DFT results

Formula	Space group	Case	Method	Remark	Result	experiment
Ti₅CN₄	C2/m	-	GGA-PBEsol	-	DOS near EF (about ±0.4 eV) 0.361 states/eV per atom	-
Hf₂GaSb₃	P-4m2	gallium-site lead (PbGa), sublattice concentration 1/4	r²SCAN+rVV10	-	DOS near EF (about ±0.4 eV) 0.348 states/eV per atom	-
KCu4S3	P4/mmm	Br substituting for S (8-fold site), 1 in 12	GGA-PBE	doubtful	DOS near EF (about ±0.4 eV) 0.335 states/eV per atom	-
rock-salt YS	Fm-3m	-	GGA-PBE	-	DOS near EF (about ±0.4 eV) 0.438 states/eV per atom; modulus of rigidity (Hill average) 42.99 GPa; aggregate Young's modulus Y (VRH) 112.0 GPa; elastic constant C11 234.5 GPa; elastic constant C12 24.69 GPa; elastic constant C44 21.29 GPa	shear modulus 48.9 GPa (from the elastic constants, on a single crystal), Young's modulus 125.5 GPa (single crystal, isotropic average of ultrasonic single-crystal elastic constants), C11 250 GPa, C12 20 GPa, C44 30 GPa